{"formula": "CsCl-type NiMn", "xc": "SCAN+rVV10", "N(E) within ~0.2 eV of E_F [states/eV per atom]": 0.534, "mean carrier speed at the Fermi energy [10⁵ m/s]": 4.093, "spin polarisation in the vicinity of the Fermi level [%]": -40.26, "largest single-site spin moment (m_max) [μB]": 3.827}
{"formula": "V5MoFe4", "sg": "P4/mmm", "xc": "GGA-PBEsol", "N(E) within ~0.2 eV of E_F [states/eV per atom]": 1.111, "largest single-site spin moment (m_max) [μB]": 0.897, "spin-orbit-induced magnetic anisotropy energy (positive for an easy axis) [meV atom⁻¹]": -0.005, "magnetocrystalline anisotropy energy density (positive for an easy axis) [MJ/m³]": -0.062, "orbital magnetic moment of the most magnetic element [μB]": 0.015, "polycrystalline shear modulus in the Voigt-Reuss-Hill approximation [GPa]": 77.74}
{"formula": "Y2OsPt3Si4", "sg": "P-4m2", "xc": "HSE06", "N(E) within ~0.2 eV of E_F [states/eV per atom]": 0.241, "polycrystalline shear modulus in the Voigt-Reuss-Hill approximation [GPa]": 83.32, "E_Hill [GPa]": 216.9, "elastic modulus C11 [GPa]": 297.6, "elastic modulus C12 [GPa]": 117.7, "elastic modulus C13 [GPa]": 134.6}
{"formula": "Ge2Ga2S5", "sg": "P-3m1", "case": "-3.6% biaxial strain in the (0001) plane", "xc": "rev-vdW-DF2", "N(E) within ~0.2 eV of E_F [states/eV per atom]": 0.148, "energy difference ΔE with respect to the unstrained lattice [meV atom⁻¹]": 22.89, "average in-plane stress (tensile positive) [GPa]": -5.418}
{"formula": "TiSe2", "sg": "P6_3mc", "case": "at 3 GPa", "xc": "r2SCAN+D3(BJ)", "remark": "doubtful: the average over energy may be far from the value at the Fermi level itself, and can even change the other way", "N(E) within ~0.2 eV of E_F [states/eV per atom]": 0.282}
{"formula": "BaAuP", "sg": "P-6m2", "case": "+0.5% uniaxial strain along [0001]", "xc": "GGA-PBEsol", "N(E) within ~0.2 eV of E_F [states/eV per atom]": 0.171, "energy difference ΔE with respect to the unstrained lattice [meV atom⁻¹]": 0.173, "uniaxial stress (tension positive) [GPa]": 0.380}
{"formula": "TaNbCr2Mo2", "sg": "Imm2", "xc": "v2-sregTM", "N(E) within ~0.2 eV of E_F [states/eV per atom]": 1.078}
{"formula": "Zr2Ni2Cu", "sg": "C2/c", "xc": "BLYP", "N(E) within ~0.2 eV of E_F [states/eV per atom]": 0.888}
{"formula": "TaMoCo5Pt", "sg": "P4/mmm", "case": "on the lattice of TaMoCo5Ni", "xc": "r2SCAN+rVV10", "N(E) within ~0.2 eV of E_F [states/eV per atom]": 0.327, "spin polarisation in the vicinity of the Fermi level [%]": -45.76, "largest single-site spin moment (m_max) [μB]": 0.532}
{"formula": "Sr2MgNbO6", "sg": "C2/m", "case": "+1.5% biaxial strain in the (001) plane", "xc": "vdW-DF-cx", "N(E) within ~0.2 eV of E_F [states/eV per atom]": 0.627}
{"formula": "La6InGe2", "sg": "P-62m", "case": "on the lattice of La6InSn2", "xc": "vdW-DF3-opt1", "N(E) within ~0.2 eV of E_F [states/eV per atom]": 1.328}
{"formula": "Ni8Mg", "sg": "I4/mmm", "case": "on the lattice of Ni8Al", "xc": "GGA-PBEsol", "N(E) within ~0.2 eV of E_F [states/eV per atom]": 1.500, "spin polarisation in the vicinity of the Fermi level [%]": -68.52, "polycrystalline shear modulus in the Voigt-Reuss-Hill approximation [GPa]": 100.7, "E_Hill [GPa]": 261.6, "elastic modulus C11 [GPa]": 381.5, "elastic modulus C12 [GPa]": 92.27}
{"formula": "YHg2Al2", "sg": "I4/mmm", "case": "on the lattice of YAu2Al2", "xc": "GGA-PBEsol", "N(E) within ~0.2 eV of E_F [states/eV per atom]": 0.252}
{"formula": "Co2TaSi2", "sg": "I4/mmm", "case": "+2.4% biaxial strain in the (100) plane", "xc": "GGA-PBEsol", "N(E) within ~0.2 eV of E_F [states/eV per atom]": 0.491, "energy difference ΔE with respect to the unstrained lattice [meV atom⁻¹]": 15.96, "average in-plane stress (tensile positive) [GPa]": 8.313}
{"formula": "Y6Al2O", "sg": "Fm-3m", "xc": "LDA", "N(E) within ~0.2 eV of E_F [states/eV per atom]": 0.709}
{"formula": "MnGa4", "sg": "Im-3m", "case": "+2% biaxial strain in the (110) plane, other dimensions held", "xc": "r²SCAN", "remark": "not the ground state", "N(E) within ~0.2 eV of E_F [states/eV per atom]": 0.296, "spin polarisation in the vicinity of the Fermi level [%]": 73.48, "largest single-site spin moment (m_max) [μB]": 1.242, "orbital magnetic moment of the most magnetic element [μB]": -0.005, "energy difference ΔE with respect to the unstrained lattice [meV atom⁻¹]": 9.689, "average in-plane stress (tensile positive) [GPa]": 4.344, "lab value": "unstrained MnGa4 (cubic PtHg4 type, Im-3m): ordered moment = 0.8 μB (for Mn, 1.5 K, neutron powder diffraction)"}
{"formula": "FeCoNi2", "sg": "I4/mmm", "case": "-2.4% biaxial strain in the (001) plane", "xc": "GGA-PBEsol", "N(E) within ~0.2 eV of E_F [states/eV per atom]": 0.606, "mean carrier speed at the Fermi energy [10⁵ m/s]": 3.719, "spin polarisation in the vicinity of the Fermi level [%]": -45.49, "largest single-site spin moment (m_max) [μB]": 2.649, "energy difference ΔE with respect to the unstrained lattice [meV atom⁻¹]": 15.72, "average in-plane stress (tensile positive) [GPa]": -10.06}
{"formula": "Ti2TaNi", "sg": "Ama2", "xc": "LDA", "N(E) within ~0.2 eV of E_F [states/eV per atom]": 0.964}
{"formula": "PtCo", "sg": "R-3m", "case": "on the lattice of PtRu", "xc": "LDA+SOC", "N(E) within ~0.2 eV of E_F [states/eV per atom]": 1.256, "largest single-site spin moment (m_max) [μB]": 1.849, "largest magnitude of the atomic orbital moment μ_L [μB]": 0.107, "lab value": "PtCo (P4/mmm): ordered moment = 1.7 μB (for Co, on a powder)"}
{"formula": "CuNiO2", "sg": "I4_122", "case": "+3% biaxial strain in the (100) plane", "xc": "HISS", "N(E) within ~0.2 eV of E_F [states/eV per atom]": 0.304, "energy difference ΔE with respect to the unstrained lattice [meV atom⁻¹]": 11.44, "average in-plane stress (tensile positive) [GPa]": 6.400}
{"formula": "Gd2Zn2In", "sg": "P4/mbm", "xc": "r²SCAN", "N(E) within ~0.2 eV of E_F [states/eV per atom]": 0.517, "spin polarisation in the vicinity of the Fermi level [%]": -31.55, "polycrystalline shear modulus in the Voigt-Reuss-Hill approximation [GPa]": 37.37, "E_Hill [GPa]": 94.30, "elastic modulus C11 [GPa]": 119.4, "elastic modulus C12 [GPa]": 25.43}
{"formula": "Y3Fe2B2N3", "sg": "I4/mmm", "case": "no spin", "xc": "MS1", "N(E) within ~0.2 eV of E_F [states/eV per atom]": 0.409}
{"formula": "Hf3NiO", "sg": "Cmcm", "case": "on the lattice of Hf3NiN", "xc": "WC", "N(E) within ~0.2 eV of E_F [states/eV per atom]": 0.687}
{"formula": "CaCu3PdZn2", "sg": "Fmm2", "xc": "vdW-DF", "remark": "doubtful", "N(E) within ~0.2 eV of E_F [states/eV per atom]": 0.350}